Calculated properties

HISS gives monoclinic Al2In4NSb5 [Pm, #6] a volume per atom of 29 Å³/atom. BEEF-vdW gives KGeSb [P3m1] a volume per atom of 34 Å³/atom. PBEsol+D3 gives orthorhombic O4PSb [Cmcm, #63] a volume per atom of 13 Å³/atom. DFT-LDA gives tetragonal GeIn2Te [I-42d, #122] a volume per atom of 31 Å³/atom. r2SCAN meta-GGA predicts that tetragonal Ba-Ag-Zn-Ga compound BaAgZnGa2 [I-4m2, #119] has a volume per atom of 23 Å³/atom. r2SCAN meta-GGA gives Pb2SnS2Te [P-3m1] (at 2 GPa) a volume per atom of 27 Å³/atom. r2SCAN meta-GGA gives Cs2TeBr3Cl3 [Cm] a volume per atom of 35 Å³/atom. DFT (PBEsol) predicts that MgSiO3 [R32] has a volume per atom of 9 Å³/atom. Measurements on MgSiO3 (Pbca) find a volume of 10.42 Å³/atom (diffraction). MACE-MPA-0 (machine-learned potential) gives La2GdAl3Te6 [P1] a volume per atom of 29 Å³/atom. PBEsol+D3(BJ) predicts that trigonal Al2AsGaP2 [P3m1, #156] (+2% [11-20] uniaxial strain) has a volume per atom of 21 Å³/atom. BEEF-vdW gives orthorhombic Cu-Ti compound Cu2Ti [Cmcm, #63] a volume per atom of 14 Å³/atom. r2SCAN meta-GGA gives tetragonal ReAlSi (rhenium aluminum silicide) [P4/nmm, #129] a volume per atom of 14 Å³/atom. r²SCAN+D3(BJ)-ATM predicts that monoclinic LuO2Sb [C2/m, #12] has a volume per atom of 17 Å³/atom. HSE12s+SOC predicts that cubic Ba-Pt-Mg compound BaPt4Mg [F-43m, #216] has a volume per atom of 19 Å³/atom. HSE06 hybrid DFT gives orthorhombic Ge2Si2TiW [F222, #22] a volume per atom of 15 Å³/atom. r2SCAN meta-GGA predicts that cubic Ba2ZrPbO6 (barium zirconium lead oxide) [Fm-3m, #225] (+1% [111] uniaxial strain) has a volume per atom of 15 Å³/atom. SevenNet-l3i5 (machine-learned potential) gives tetragonal Ti-Ag compound Ti2Ag [I4/mmm, #139] (-1.5% [001] uniaxial strain) a volume per atom of 17 Å³/atom. vdW-DF2 gives Ti5NbCN5 [P3m1] a volume per atom of 10 Å³/atom. DFT-LDA predicts that trigonal K6O2Se [P-31m, #162] has a volume per atom of 29 Å³/atom. LDA+SOC gives tetragonal W-Zn-Al compound WZnAl2 [I-4m2, #119] a volume per atom of 14 Å³/atom. DFT (PBEsol) predicts that tetragonal Ti-Al compound TiAl3 [P4/mmm, #123] has a volume per atom of 16 Å³/atom. DFT (PBEsol) predicts that In2Al3As5 [R3m] has a volume per atom of 25 Å³/atom. PET-OMat-S (machine-learned potential) predicts that V9Ti2Re [Cmmm] (+3% biaxial strain in the (010) plane) has a volume per atom of 14 Å³/atom. DFT-LDA gives ScSbSe [P4/nmm] (+4.5% uniaxial strain along [001]) a volume per atom of 24 Å³/atom.